DFT results

intermetallic Li3Bi (space group P63/mmc) (uniaxial strain ε = -2.4% along [0001]) was studied in GGA-PBE (remark: without LO-TO splitting), where its maximum zone-center phonon frequency (no LO-TO splitting) equals 423 cm^-1. Within LDA, the scandium indium nitride Sc3InN4 (space group Pm-3m) (keeping the Sc3TiN4 lattice) is found to have a theoretical energy gap of 0.00 eV. the silver tantalum niobium oxide Ag2TaNbO6 (space group R-3) was studied in HSE06@PBE, where its theoretical energy gap equals 3.43 eV. Within MACE-MPA-0 (machine-learned potential), ZrSiTe (space group P4/nmm) is found to have a GH of 18.87 GPa, a Young's modulus E in the Hill approximation of 48.83 GPa, an elastic tensor component C11 of 141.9 GPa, an elastic tensor component C12 of 37.78 GPa, an elastic tensor component C13 of 12.23 GPa and an elastic tensor component C33 of 34.62 GPa. Within LDA, the cadmium gallium aluminum selenide CdGaAlSe4 (space group I-4) is found to have a hole conductivity effective mass (directional harmonic mean) of 0.333 m_e, a GH of 22.41 GPa, a Young's modulus E in the Hill approximation of 56.92 GPa, an elastic tensor component C11 of 58.64 GPa and an elastic tensor component C12 of 26.73 GPa. Within SevenNet-l3i5 (machine-learned potential), Ir2RhCoAl4 (space group P4/mmm) is found to have a bulk modulus K of 200 GPa. In experiments on Pd (Fm-3m), the shear modulus is 48.1 GPa (293 K) and the Young's modulus is 123 GPa (polycrystal, 293 K). hcp Pd (space group P63/mmc) was studied in EAM (force field), where its GH equals 50.12 GPa, its Young's modulus E in the Hill approximation equals 138.5 GPa, its elastic tensor component C11 equals 277.9 GPa, its elastic tensor component C12 equals 172.9 GPa, its elastic tensor component C13 equals 136.4 GPa and its elastic tensor component C33 equals 304.1 GPa. Within GGA-PBEsol, the lithium copper gallium arsenide Li2CuGaAs2 (space group R3m) (at 10 GPa) is found to have a volume per atom of 14.7 Å³/atom. GeSi8C (space group Imm2) (+2.25% shear, axes [010] and [100]) was studied in GGA-PBE, where its ΔE vs. the undeformed cell equals 1.398 meV atom⁻¹ and its shear stress τ equals 1.105 GPa. Al4As3Sb (space group R3m) (+2.4% biaxial strain in the (10-10) plane) was studied in GGA-PBEsol (remark: doubtful), where its electron effective mass m* equals 0.09 m_e. intermetallic AgCoAl (space group I4mm) (+1.5% (001) biaxial strain) was studied in MACE-MPA-0 (machine-learned potential), where its volume per atom equals 14.2 Å³/atom. Experimentally, SrZn2Sb2 (P-3m1) has a volume of 27.06 Å³/atom (diffraction). the strontium zinc antimonide SrZn2Sb2 (space group P-3m1) was studied in CHGNet 0.3.0 (machine-learned potential), where its volume per atom equals 28.0 Å³/atom.